Computed values

With DFT (r2SCAN), we obtain for CuV2Te4 in #12 a width of the photon-energy interval showing hyperbolic behaviour of 0.00 eV, a chroma C* of 3, a L* colour parameter of 68, an a* value of 2, a color coordinate b* of -1 and a minimum ħω_p over polarizations of 2.32 eV. Calculations on YFe5B2 in Immm (j: 1.2, double counting: fixed, bands: r2scan, kelvin: 600) with r2SCAN+DMFT at 600 K with J = 1.2 eV and a fixed double counting, paramagnetic, with an assumed rate for phonons yield a ρ (paramagnetic, DMFT, T = 600 K) of 132 μΩ cm and a S(600 K) from paramagnetic DMFT of -2 μV/K. Calculations on Zn2AlO2N in #36 with DFT (r2SCAN) yield a lattice thermal conductivity along the most conductive direction at 300 K (BTE, r2SCAN) of 26.55 W/mK. With DFT (r2SCAN), we obtain for 6H-BaFeO3 in #194 a theoretical density of 6.42 g/cc, an energy above the convex hull of competing phases of 23 meV per atom, a cohesive energy per atom of 5.28 eV atom⁻¹ and a DOS at E_F of 0.22 per eV per atom. Experimentally, BaFeO3 (perovskite type) has a density of 6.303 g/cm³ (X-ray cell volume). With r2SCAN+rVV10, we obtain for stannite-type copper magnesium tin selenide an average volume per atom of 24 Å3/atom. With DFT (r2SCAN), we obtain for Nb4AlC3 MAX phase a minimum over directions of the r2SCAN phonon-limited resistivity ρ at 300 K of 34.02 μΩ cm. With DFT (r2SCAN), we obtain for Zn5SeS4 in #82 a calculated E_g of 2.5 eV. Calculations on calcium monoaluminate in #4 with r2SCAN+rVV10 yield an average volume per atom of 13 Å3/atom. Measurements on CaAl2O4 (P21/c) find a volume of 12.76 Å³/atom (diffraction). Calculations on Mg6Ag5Tl in #65 with DFT (r2SCAN) yield a compression modulus of 65 GPa. Calculations on Cu11Nb6O26 in #2 with r2SCAN+U yield a largest site-resolved magnetic moment of 0.72 μB, a saturation magnetic polarisation J_s of 0.00 T and an energy of the lowest non-ferromagnetic order relative to the ferromagnetic state of -9 meV per magnetic atom. With r2SCAN+rVV10, we obtain for sylvanite (AgAuTe4) a theoretical density of 7.95 g/cc, an energy above the convex hull of competing phases of -20 meV per atom, a cohesive energy per atom of 2.91 eV atom⁻¹ and a DOS at E_F of 0.04 per eV per atom. Experiment gives it a density of 8.16 g/cm³ (sylvanite). With DFT (r2SCAN), we obtain for the (31-4) surface of Cu6Sn5 in C2/c a WF of 4.5 eV.